{"compound": "Sr3SiO", "space_group": "Pnma", "method": "HSE06", "calculated band gap Eg [eV]": 0.8, "experiment": "optical gap 0.84 eV (from a Tauc plot for a direct gap, at room temperature, by diffuse reflectance, on a pressed powder)"}
{"compound": "SrEuAu2Zn4Ge2", "space_group": "Amm2", "method": "PBEsol", "heat of formation [eV per atom]": -0.5}
{"compound": "Ca2NbPt3Ge4", "space_group": "C222", "system": "In dopant on a Ge site (site 3 of 3), 1 in every 12 substituted", "method": "HISS", "density of states within about 0.4 eV of the Fermi energy [states/eV per atom]": 0.344}
{"compound": "SrI4", "space_group": "P-1", "system": "neutral I vacancy (next to 2 I and 1 Sr), 30-atom cell, Sr-rich", "method": "optB88-vdW", "remark": "doubtful: it includes the strain energy of another functional's geometry", "defect formation energy [eV]": -0.2}
{"compound": "CsCl-type RhIn", "space_group": "Pm-3m", "system": "Si substituting for In, 6.25% Si", "method": "r2SCAN", "density of states within about 0.4 eV of the Fermi energy [states/eV per atom]": 0.509}
{"compound": "In2Ga3As4Sb", "space_group": "I-4m2", "system": "(100) surface, 8.4 Å film", "method": "r2SCAN", "average distance from each atom to its closest neighbor [Å]": 2.520, "extent of the slab's atomic coordinates along the surface normal [Å]": 7.402, "shortest interatomic contact [Å]": 2.425}
{"compound": "ScAl2N3", "space_group": "P-6m2", "system": "Co dopant on an Al site (site 1 of 3), 1 in every 12 substituted", "method": "B3PW91", "calculated width of the largest electronic gap close to EF [eV]": 2.803, "calculated E_LUMO − E_HOMO [eV]": 2.803, "M_tot per cell [μB]": 2, "maximum site-projected spin moment [μB]": 1.740}
{"compound": "Sc4SeS2", "space_group": "R-3m", "method": "r2SCAN+SOC", "density of states within about 0.4 eV of the Fermi energy [states/eV per atom]": 0.603}
{"compound": "NbW3S7Se", "space_group": "P3m1", "system": "neutral W vacancy (site 1 of 3), 36-atom cell, from the pure elements", "method": "PET-MAD-S 1.6 (machine-learned potential)", "remark": "doubtful: it includes the strain energy of another functional's geometry", "defect formation energy [eV]": 4.7}
{"compound": "Ca2MnI6", "system": "neutral vacancy on the Mn sublattice in a sheet, 36-atom supercell", "method": "r2SCAN+rVV10", "work function [eV]": 6.6}
{"compound": "V7Ru", "space_group": "Im-3m", "system": "neutral Ru vacancy, 32-atom cell", "method": "PBEsol", "density of states within about 0.4 eV of the Fermi energy [states/eV per atom]": 1.355}
{"compound": "Ba2Au2SnAs (11-20) surface", "space_group": "P-6m2", "system": "9.2 Å thick film", "method": "r2SCAN", "calculated band gap Eg [eV]": 0.0}
{"compound": "MoRu2Co (11-20) surface", "space_group": "P-6m2", "system": "8.1 Å thick film", "method": "PBEsol", "density of states within about 0.2 eV of the Fermi energy [states/eV per atom]": 1.177, "spin polarization P close to the Fermi level [%]": -15.63, "maximum site-projected spin moment [μB]": 1.693}
{"compound": "chalcopyrite CuInS2", "space_group": "I-42d", "system": "As substituting for Cu, 1 in 8", "method": "PBEsol", "calculated E_LUMO − E_HOMO [eV]": 0.133, "calculated width of the largest electronic gap close to EF [eV]": 0.273, "experiment": "undoped CuInS2 (chalcopyrite, I-42d): band gap 1.55 eV (single crystal, 4.2 K, photoluminescence)"}
{"compound": "Sc3RhGaAl2Sn2", "space_group": "Amm2", "method": "PBEsol", "heat of formation [eV per atom]": -0.7}
{"compound": "Y3MnAl3Ge2 (10-10) surface", "space_group": "P-62m", "system": "11.9 Å thick film", "method": "HISS", "remark": "not the ground state", "work function [eV]": 2.9}